Task: estimate the rev-vdW-DF2 result for ordered TiS0.5Se1.25Te0.25 (P3m1, #156).
Answer: near-Fermi-level density of states (DOS, window half-width ≈ 0.4 eV) 0.428 states/eV per atom

Q: What does r²SCAN give for Y6N5F (C2/m, #12) (+1% biaxial strain parallel to (001))?
A: The lattice parameter a is 6.067 Å, the b lattice parameter is 10.50 Å, the unit-cell edge length c is 5.976 Å, the crystallographic density D_x is 5.776 g/cm³, the average nearest-neighbor distance is 2.377 Å and the smallest first-neighbour distance of nitrogen is 2.326 Å.

Task: estimate the HSE result for hexagonal diamond Si (-1.2% biaxial strain parallel to (11-20)).
Answer: calculated band gap E_g 0.7 eV
Experiment gives unstrained Si (4-layer polytype, P63/mmc) a band gap of 1.2 eV (optical transmission).

Task: estimate the rev-vdW-DF2 result for NbPtS2Te2 (P2/m).
Answer: lattice parameter a 5.832 Å, b lattice parameter 3.431 Å, unit-cell edge length c 6.885 Å, crystallographic density D_x 7.590 g/cm³, average nearest-neighbor distance 2.561 Å and lattice angle β of the conventional cell 105.3 degrees

Q: What does PBEsol+D3 give for Al2Te2S3 (C2/m, #12) (remark: doubtful: it relaxed to a cell whose proportions differ from the given one's by over 8%)?
A: The m_e* is 0.47 m_e.

Q: What does SevenNet-0 (machine-learned potential) give for Fe2InN (P63/mmc, #194)?
A: The V/N is 13 Å³/atom.

Task: estimate the GGA-PBEsol result for LuVO3 (Pnma, #62).
Answer: total magnetic moment per atom 0.4 Bohr magnetons per atom

Task: estimate the HSE result for pyrochlore Ca2Ta2O7 ([110] axis strained uniaxially by +0.5%).
Answer: V/N 13 Å³/atom
When unstrained Ca2Ta2O7 (Fd-3m) is measured, the volume is 12.67 Å³/atom (diffraction).

Q: What does EAM (force field) give for W2Mo (Cmcm, #63)?
A: The V/N is 16 Å³/atom.

Task: estimate the r²SCAN result for VTi5C6 (C2/m) (+1.5% biaxial strain in the (100) plane).
Answer: calculated band gap E_g 0.0 eV

Q: What does HSE give for U2NiZnSn2 (P-6m2, #187) (+3% biaxial (0001) strain at constant perpendicular cell length)?
A: The calculated band gap E_g is 0.0 eV.

Task: estimate the MS-B86bl result for Mg3Y4Ag (P4/mmm) (-1% biaxial strain in the (110) plane).
Answer: near-Fermi-level density of states (DOS, window half-width ≈ 0.2 eV) 0.990 states/eV per atom

Q: What does AM05 give for RuAl2 (Cmcm, #63)?
A: The V/N is 14 Å³/atom.

Q: What does r2SCAN+D3(BJ) give for C6H11NO2 (Pna21, #33) (under 4 GPa)?
A: The d_max from O to its first coordination shell is 1.261 Å and the relative volume change is -11.64 %.

Q: What does HSE give for U3O8 (P-31m, #162) (under +3.6% shear between [1-100] and [11-20])?
A: The total magnetic moment per atom is 0.2 Bohr magnetons per atom.

Q: What does GW (G₀W₀@r2SCAN) give for SnSi4O9 (C2, #5) (under 3 GPa)?
A: The calculated band gap E_g is 5.4 eV.

Q: What does r2SCAN+rVV10 give for Ti2ZrMoSe8 (C2/m, #12)?
A: The V/N is 23 Å³/atom.

Q: What does HSE06+D3(BJ) give for CI3F (Pnma, #62) (under 1.5 GPa)?
A: The calculated E_g (direct) is 2.728 eV.

Q: What does GGA-PBEsol give for Sn8GaN4 (I4/m, #87)?
A: The near-Fermi-level density of states (DOS, window half-width ≈ 0.4 eV) is 0.329 states/eV per atom.

Q: What does evGW0@r2SCAN give for CsPbSiO3F (P-6m2)?
A: The calculated band gap E_g is 5.1 eV.

Q: What does mBJ give for HfO2 (Pca21) (-2.25% uniaxial strain along [001], other dimensions held)?
A: The m_h* (harmonic average over directions) is 2.101 m_e.

Task: estimate the r2SCAN+D3(BJ) result for CBrAs (R3m, #160).
Answer: m_h* (harmonic average over directions) 1.071 m_e

Task: estimate the PET-MAD-S 1.6 (machine-learned potential) result for Rb2I3BrF2 (I4mm, #107) (remark: without LO-TO splitting).
Answer: top zone-centre optical mode 290 cm⁻¹

Q: What does EAM (force field) give for Co8NiAg (P3m1)?
A: The C44 is 52.84 GPa, the VRH Poisson's ratio is 0.345, the longitudinal wave speed c_L in a polycrystal is 5.181 km/s, the transverse elastic wave velocity in the polycrystal is 2.518 km/s and the elastic Debye temperature θ_D is 370.1 K.

Q: What does HISS give for Sn3Ga (Pm-3m, #221) (remark: doubtful)?
A: The Fermi velocity averaged over the Fermi surface is 9.673 10⁵ m/s.

Task: estimate the r²SCAN result for Na2ZnSiSe4 (I-42m, #121) (lattice parameters set to Na2CdSiSe4 values).
Answer: median optical transition energy E_med 5.913 eV

Q: What does GGA-PBEsol give for AgNiIn2 (P3m1, #156) (under 16 GPa)?
A: The V/N is 16 Å³/atom.

Q: What does GGA-PBEsol give for Ti2Ru2Co2ZnAl (P-4m2, #115)?
A: The frequency of the lowest Γ-point optical mode (negative values denote imaginary frequencies) is 125.2 cm⁻¹.

Q: What does optB88-vdW give for NbV2Ge6 (C222) (-0.75% biaxial strain in the (010) plane)?
A: The near-Fermi-level density of states (DOS, window half-width ≈ 0.2 eV) is 0.551 states/eV per atom.

Task: estimate the PET-OMAD-S (machine-learned potential) result for In2MoO6 (I-42m, #121).
Answer: C44 40.75 GPa, VRH Poisson's ratio 0.354, longitudinal wave speed c_L in a polycrystal 5.781 km/s, transverse elastic wave velocity in the polycrystal 2.746 km/s and elastic Debye temperature θ_D 392.2 K

Q: What does HSE give for BaMnAlIn2 (P4/mmm, #123)?
A: The near-Fermi-level density of states (DOS, window half-width ≈ 0.2 eV) is 0.268 states/eV per atom.

Task: estimate the HSE result for La3Ag3Bi4 (I-43d, #220).
Answer: calculated band gap E_g 0.8 eV